{"compound": "WTiSiC3", "space_group": "P3m1", "system": "(11-20) surface, 6.3 Å film", "method": "DFT-PBEsol", "density of states N(E) averaged over approximately EF ± 0.2 eV [states/eV per atom]": 0.403}
{"compound": "Ga₃K", "space_group": "No. 22", "method": "DFT-PBEsol", "calculated energy gap between occupied and unoccupied states [eV]": 0.171}
{"compound": "GaAlSe3", "space_group": "Cmc21", "system": "sheet, 3 layers", "method": "HISS+SOC", "calculated minimum direct band gap [eV]": 3.154}
{"compound": "Si", "space_group": "P21/m", "method": "WC", "calculated VBM–CBM gap [eV]": 0.2, "measured": "Si (phase not stated): band gap = 1.12 eV (near room temperature)"}
{"compound": "Cs₂GeSe₃", "space_group": "No. 12", "system": "neutral Se-site vacancy (VSe) (site 3 of 3), 36-atom supercell", "method": "DFT-HSE06", "calculated largest energy gap near the Fermi level [eV]": 2.180, "calculated energy gap between occupied and unoccupied states [eV]": 2.180}
{"compound": "ilmenite-type GeMgO₃", "system": "Cu on the Mg site (CuMg), 1 of 8 replaced", "method": "DFT-HSE06", "remark": "doubtful", "calculated largest energy gap near the Fermi level [eV]": 3.200, "measured": "undoped GeMgO3 (Pbca): optical gap = 5.68 eV (polycrystal, 295 K, diffuse reflectance)"}
{"compound": "GeInS₃", "space_group": "No. 162", "system": "sheet, 4-layer", "method": "HISS", "VBM depth below vacuum [eV]": 7.1}
{"compound": "KScSe₂", "space_group": "No. 160", "system": "(112̄0) facet, thickness t = 13.8 Å", "method": "DFT-r2SCAN", "VBM depth below vacuum [eV]": 4.5}
{"compound": "BNi₂", "space_group": "No. 140", "method": "PBEsol+DMFT", "long-time d-shell moment in the paramagnet (maximum over sites) [Bohr magnetons]": 0.079, "largest unscreened (instantaneous) d-shell local moment [Bohr magnetons]": 1.040, "quasiparticle mass enhancement": 1.359}
{"compound": "C₇Nb₁₀", "space_group": "No. 12", "system": "(010) facet, thickness t = 15.5 Å", "method": "DFT-PBEsol", "E_vac − EF [eV]": 3.5}
{"compound": "BrCuSe₂", "space_group": "No. 14", "system": "Cl on the Se site (ClSe) (site 1 of 2), 1 of 16 replaced", "method": "HSE06+D3(BJ)", "calculated energy gap between occupied and unoccupied states [eV]": 0.900, "total spin magnetic moment of the cell [Bohr magnetons]": 1, "largest local magnetic moment (spin contribution) [Bohr magnetons]": 0.316}
{"compound": "IrNi4", "space_group": "I4/m", "system": "(101) surface, 9.0 Å film", "method": "PET-OMat-S (machine-learned potential)", "surface formation energy [J/m2]": 2.4}
{"compound": "CsMnVCl6", "space_group": "P312", "system": "neutral H interstitial, 27-atom cell", "method": "DFT-r2SCAN", "density of states N(E) averaged over approximately EF ± 0.4 eV [states/eV per atom]": 0.189, "spin polarization around the Fermi energy [%]": 100, "total spin magnetic moment of the cell [Bohr magnetons]": 22, "largest local magnetic moment (spin contribution) [Bohr magnetons]": 4.546}
{"compound": "In₂SSiTe₂", "space_group": "No. 42", "method": "DFT-PBEsol", "remark": "doubtful: the k-mesh, or the interpolation on it, may be too coarse", "unit-cell parameter a [Å]": 5.869, "unit-cell edge length b [Å]": 5.668}
{"compound": "Cd₂Mg₂Se₃Te", "space_group": "No. 8", "system": "neutral antisite Cd on the Mg sublattice (CdMg) (site 1 of 2), supercell size: 32 atoms, reference: pure elements", "method": "MACE-MPA-0 (machine-learned potential)", "defect formation enthalpy ΔHf [eV]": 1.1}
{"compound": "Bi₂Ni₄Sb₂Zr₃", "space_group": "No. 42", "system": "vanadium on the Zr site (site 2 of 2), 1 of 9 replaced", "method": "vdW-DF-C09", "total spin magnetic moment of the cell [Bohr magnetons]": 0.980, "largest local magnetic moment (spin contribution) [Bohr magnetons]": 1.083}
{"compound": "Co₄CuPt₂", "space_group": "No. 166", "system": "(112̄0) facet, thickness t = 5.2 Å", "method": "DFT-PBEsol", "net magnetization [μB/atom]": 1.1}
{"compound": "BiSSc₂", "space_group": "No. 59", "method": "DFT-r2SCAN", "V/N [Å³/atom]": 23}
{"compound": "La₃Mg₃PdPt₂", "space_group": "No. 189", "system": "(101̄0) facet, thickness t = 6.6 Å", "method": "DFT-PBEsol", "E_vac − EF [eV]": 2.8}
{"compound": "eta-O₃U", "system": "(100) facet, thickness t = 5.2 Å", "method": "DFT-r2SCAN", "VBM depth below vacuum [eV]": 8.0}
{"compound": "Ag₂Al₂STe₃", "space_group": "No. 5", "system": "Sb on the S site (SbS), 1 of 6 replaced", "method": "LAK", "remark": "doubtful: it includes the strain energy of another functional's geometry", "energy of substitution [eV]": 2.4}
{"compound": "Ag₂CaIn", "space_group": "No. 225", "system": "(110) facet, thickness t = 7.3 Å", "method": "DFT-HSE06", "remark": "doubtful: it includes the strain energy of another functional's geometry", "surface formation energy [J/m2]": 0.7}
{"compound": "Cr₂TaW", "space_group": "No. 123", "system": "Hf on the Ta site (HfTa), with 25% hafnium", "method": "DFT-r2SCAN", "unit-cell parameter a [Å]": 4.319, "c-axis length [Å]": 3.054, "average distance from the dopant site to its 8 nearest neighbors [Å]": 2.667, "relative change in volume per atom [%]": 1.004}
{"compound": "OTi₆", "space_group": "No. 65", "system": "(010) facet, thickness t = 4.1 Å", "method": "DFT-r2SCAN", "E_vac − EF [eV]": 3.6}
{"compound": "C₂NZr₆", "space_group": "No. 162", "method": "HSE12s", "remark": "doubtful: the cell's symmetry or starting geometry may have kept it from a lower structure", "density of states N(E) averaged over approximately EF ± 0.4 eV [states/eV per atom]": 0.629}
{"compound": "Cu₂Hf", "space_group": "No. 191", "system": "Au on the Cu site (AuCu), 1 of 24 replaced", "method": "PET-OMAD-S (machine-learned potential)", "energy of substitution [eV]": -0.6}
{"compound": "CrAl2", "space_group": "I41/amd", "system": "(001) surface, 5.8 Å film", "method": "DFT-HSE06", "calculated VBM–CBM gap [eV]": 0.0}
{"compound": "Nb₈Rh", "space_group": "No. 139", "method": "DFT-r2SCAN", "calculated VBM–CBM gap [eV]": 0.0}
{"compound": "α-Cl₃Gd₂N", "system": "neutral Cl-site vacancy (VCl) (4-fold site), 24-atom supercell", "method": "DFT-HSE06", "remark": "doubtful", "largest local magnetic moment (spin contribution) [Bohr magnetons]": 6.866}
{"compound": "Mg₄Se₃SnTe₂", "space_group": "No. 8", "method": "vdW-DF2", "remark": "doubtful: it includes the strain energy of another functional's geometry", "alloy formation enthalpy from the Imm2 parent compounds Mg₄SnTe₅ and Mg₄SnSe₅ [meV per atom]": 15.63}
{"compound": "Al₂Ge₄La₃", "space_group": "No. 12", "method": "DFT-r2SCAN", "density of states N(E) averaged over approximately EF ± 0.4 eV [states/eV per atom]": 0.468}
{"compound": "CdHgPb₂Sn₄Te₈", "space_group": "No. 69", "method": "DFT-r2SCAN", "V/N [Å³/atom]": 32}